[WC] Cu2 Nb1 Si4 Ti1 (P4mm): computed energy gap = 0.00 eV
[r2SCAN-L] Al1 Cd1 Cu1 S3 (Cm), -1% biaxial strain in the (001) plane: computed energy gap = 0.88 eV
[HSE12s] Zn1 Zr1 (Pnma): computed energy gap = 0.00 eV
[TM] B2 Ga1 P3 (P3m1), +1.6% biaxial strain in the (0001) plane, other dimensions held: computed energy gap = 0.18 eV
[HSE03+SOC] Ga1 Mo6 Ti1 (Amm2): computed energy gap = 0.00 eV
[rev-vdW-DF2] 3R-tungsten disulfide (R3m), +1% uniaxial strain along [11-20]: computed energy gap = 0.97 eV [experimental value: unstrained WS2 (3R, R3m): optical gap 2.07 eV]
[DSH] calcium peroxide (Pna21), -3% biaxial strain in the (001) plane: computed energy gap = 8.25 eV
[HSE] Ag1 Cu4 In1 (F-43m): computed energy gap = 0.00 eV
[mTASK] Cd2 Mg5 S7 (R3m): computed energy gap = 4.37 eV
[r2SCAN+rVV10] Ca1 Mg5 Se6 (C2/m), +1% biaxial strain in the (100) plane, other dimensions held: computed energy gap = 2.73 eV
[DD-RSH-CAM] r-boron nitride (R3m), -2% uniaxial strain along [11-20]: computed energy gap = 6.39 eV [experimental value: unstrained BN (3-layer polytype, R3m): optical gap 5.95 eV (8 K, micro-photoluminescence)]
[r2SCAN0] Ag1 Br1 Cl3 Na3 (Pm-3m): computed energy gap = 4.49 eV